* tetragonal CuNi<sub>6</sub>Os (space group No. 123): MACE-MPA-0 (machine-learned potential) elastic stiffness c44 129.6 GPa, VRH Poisson's ratio 0.299, longitudinal wave velocity of the polycrystalline aggregate 5.574 km s⁻¹, v<sub>t</sub> (polycrystal) 2.987 km s⁻¹, Debye characteristic temperature from elastic data 440.1 K
* tetragonal AlCuY<sub>2</sub> (space group No. 123): PET-OMat-S (machine-learned potential) elastic stiffness c44 47.24 GPa, VRH Poisson's ratio 0.282, longitudinal wave velocity of the polycrystalline aggregate 4.626 km s⁻¹, v<sub>t</sub> (polycrystal) 2.550 km s⁻¹, Debye characteristic temperature from elastic data 300.7 K
* trigonal As<sub>4</sub>Ba<sub>3</sub>Cu<sub>2</sub>Mg<sub>2</sub> (space group No. 164): SevenNet-l3i5 (machine-learned potential) elastic stiffness c44 26.19 GPa, VRH Poisson's ratio 0.273, longitudinal wave velocity of the polycrystalline aggregate 4.083 km s⁻¹, v<sub>t</sub> (polycrystal) 2.282 km s⁻¹, Debye characteristic temperature from elastic data 253.5 K
* Sr6CTeCl6 (space group P4/mmm): PET-OMat-S (machine-learned potential) elastic stiffness c44 11.77 GPa, VRH Poisson's ratio 0.234, longitudinal wave velocity of the polycrystalline aggregate 3.974 km s⁻¹, v<sub>t</sub> (polycrystal) 2.343 km s⁻¹, Debye characteristic temperature from elastic data 243.1 K
* tetragonal FeRu<sub>3</sub> (space group No. 139): SevenNet-l3i5 (machine-learned potential) (remark: not the ground state) elastic stiffness c44 130.2 GPa, VRH Poisson's ratio 0.365, longitudinal wave velocity of the polycrystalline aggregate 5.822 km s⁻¹, v<sub>t</sub> (polycrystal) 2.685 km s⁻¹, Debye characteristic temperature from elastic data 381.2 K
* Fe4CoPd2Ni (space group P4/mmm): EAM (force field) elastic stiffness c44 80.18 GPa, VRH Poisson's ratio 0.356, longitudinal wave velocity of the polycrystalline aggregate 4.867 km s⁻¹, v<sub>t</sub> (polycrystal) 2.303 km s⁻¹, Debye characteristic temperature from elastic data 332.5 K
* tetragonal AsV (space group No. 109): optB86b-vdW elastic stiffness c44 96.70 GPa, VRH Poisson's ratio 0.256, longitudinal wave velocity of the polycrystalline aggregate 6.290 km s⁻¹, v<sub>t</sub> (polycrystal) 3.600 km s⁻¹, Debye characteristic temperature from elastic data 482.9 K
* Mg4LaGe3 (space group P4/mmm): PET-OMat-S (machine-learned potential) elastic stiffness c44 25.15 GPa, VRH Poisson's ratio 0.280, longitudinal wave velocity of the polycrystalline aggregate 4.666 km s⁻¹, v<sub>t</sub> (polycrystal) 2.581 km s⁻¹, Debye characteristic temperature from elastic data 303.8 K
* hexagonal GeHf<sub>4</sub>Si<sub>2</sub>Zn (space group No. 187): PET-MAD-S 1.6 (machine-learned potential) elastic stiffness c44 78.05 GPa, VRH Poisson's ratio 0.338, longitudinal wave velocity of the polycrystalline aggregate 4.076 km s⁻¹, v<sub>t</sub> (polycrystal) 2.016 km s⁻¹, Debye characteristic temperature from elastic data 250.1 K
* tetragonal Hf<sub>2</sub>La<sub>2</sub>O<sub>5</sub>Se<sub>2</sub> (space group No. 139): SevenNet-0 (machine-learned potential) elastic stiffness c44 28.52 GPa, VRH Poisson's ratio 0.306, longitudinal wave velocity of the polycrystalline aggregate 4.533 km s⁻¹, v<sub>t</sub> (polycrystal) 2.396 km s⁻¹, Debye characteristic temperature from elastic data 301.0 K
* NaTlZn2P2 (space group P-3m1): PET-OMat-S (machine-learned potential) elastic stiffness c44 14.04 GPa, VRH Poisson's ratio 0.241, longitudinal wave velocity of the polycrystalline aggregate 3.750 km s⁻¹, v<sub>t</sub> (polycrystal) 2.192 km s⁻¹, Debye characteristic temperature from elastic data 255.4 K
* hexagonal CGaMnZr (space group No. 187): MACE-MPA-0 (machine-learned potential) elastic stiffness c44 80.60 GPa, VRH Poisson's ratio 0.276, longitudinal wave velocity of the polycrystalline aggregate 5.115 km s⁻¹, v<sub>t</sub> (polycrystal) 2.844 km s⁻¹, Debye characteristic temperature from elastic data 392.4 K
* β-AlCo: hybrid DFT (HSE06) elastic stiffness c44 165.7 GPa, VRH Poisson's ratio 0.203, longitudinal wave velocity of the polycrystalline aggregate 7.952 km s⁻¹, v<sub>t</sub> (polycrystal) 4.854 km s⁻¹, Debye characteristic temperature from elastic data 715.6 K; vs measured: Debye temperature = 630 K (calorimetric, adiabatic low-temperature calorimetry)
* trigonal Ge<sub>2</sub>S<sub>2</sub>SnTe (space group No. 164): PET-OMAD-S (machine-learned potential) elastic stiffness c44 52.30 GPa, VRH Poisson's ratio 0.266, longitudinal wave velocity of the polycrystalline aggregate 4.343 km s⁻¹, v<sub>t</sub> (polycrystal) 2.452 km s⁻¹, Debye characteristic temperature from elastic data 286.6 K
* Fe3Co4Pd3 (space group P3m1): MACE-MPA-0 (machine-learned potential) elastic stiffness c44 41.73 GPa, VRH Poisson's ratio 0.396, longitudinal wave velocity of the polycrystalline aggregate 4.748 km s⁻¹, v<sub>t</sub> (polycrystal) 1.971 km s⁻¹, Debye characteristic temperature from elastic data 283.2 K
* rhombohedral FeNi<sub>3</sub>Pt<sub>3</sub> (space group No. 160): EAM (force field) elastic stiffness c44 53.34 GPa, VRH Poisson's ratio 0.363, longitudinal wave velocity of the polycrystalline aggregate 4.102 km s⁻¹, v<sub>t</sub> (polycrystal) 1.905 km s⁻¹, Debye characteristic temperature from elastic data 274.3 K
* hexagonal As<sub>2</sub>LiPdSr<sub>2</sub> (space group No. 187): PET-MAD-S 1.6 (machine-learned potential) elastic stiffness c44 30.31 GPa, VRH Poisson's ratio 0.280, longitudinal wave velocity of the polycrystalline aggregate 4.235 km s⁻¹, v<sub>t</sub> (polycrystal) 2.340 km s⁻¹, Debye characteristic temperature from elastic data 270.6 K
* tetragonal C<sub>5</sub>Hf<sub>4</sub>Nb (space group No. 87): SevenNet-l3i5 (machine-learned potential) elastic stiffness c44 152.2 GPa, VRH Poisson's ratio 0.224, longitudinal wave velocity of the polycrystalline aggregate 6.423 km s⁻¹, v<sub>t</sub> (polycrystal) 3.833 km s⁻¹, Debye characteristic temperature from elastic data 547.2 K
* rhombohedral Rb2KCu3As2 (space group R-3m): MACE-MPA-0 (machine-learned potential) elastic stiffness c44 6.66 GPa, VRH Poisson's ratio 0.383, longitudinal wave velocity of the polycrystalline aggregate 2.550 km s⁻¹, v<sub>t</sub> (polycrystal) 1.111 km s⁻¹, Debye characteristic temperature from elastic data 123.7 K
* tetragonal ReRu<sub>4</sub>V<sub>5</sub> (space group No. 123): MACE-MPA-0 (machine-learned potential) elastic stiffness c44 98.84 GPa, VRH Poisson's ratio 0.359, longitudinal wave velocity of the polycrystalline aggregate 5.661 km s⁻¹, v<sub>t</sub> (polycrystal) 2.656 km s⁻¹, Debye characteristic temperature from elastic data 372.0 K
* hexagonal BiGeRb (space group No. 186): DFT-PBEsol elastic stiffness c44 13.49 GPa, VRH Poisson's ratio 0.269, longitudinal wave velocity of the polycrystalline aggregate 2.717 km s⁻¹, v<sub>t</sub> (polycrystal) 1.526 km s⁻¹, Debye characteristic temperature from elastic data 154.2 K
* trigonal AsBiRb<sub>2</sub>Sn<sub>2</sub> (space group No. 156), at the lattice parameters of Rb<sub>2</sub>Sn<sub>2</sub>SbBi: SevenNet-l3i5 (machine-learned potential) elastic stiffness c44 5.12 GPa, VRH Poisson's ratio 0.255, longitudinal wave velocity of the polycrystalline aggregate 1.904 km s⁻¹, v<sub>t</sub> (polycrystal) 1.093 km s⁻¹, Debye characteristic temperature from elastic data 103.8 K
* cubic Fe<sub>3</sub>MnPt<sub>12</sub> (space group No. 229): DFT (r2SCAN) (remark: not the ground state) elastic stiffness c44 119.0 GPa, maximum atom-resolved spin moment 4.190 Bohr magnetons, VRH Poisson's ratio 0.328, longitudinal wave velocity of the polycrystalline aggregate 4.524 km s⁻¹, v<sub>t</sub> (polycrystal) 2.287 km s⁻¹, Debye characteristic temperature from elastic data 311.1 K
* Cs4Na2SbP (space group P-6m2): PET-MAD-S 1.6 (machine-learned potential) elastic stiffness c44 10.03 GPa, VRH Poisson's ratio 0.249, longitudinal wave velocity of the polycrystalline aggregate 2.501 km s⁻¹, v<sub>t</sub> (polycrystal) 1.446 km s⁻¹, Debye characteristic temperature from elastic data 137.2 K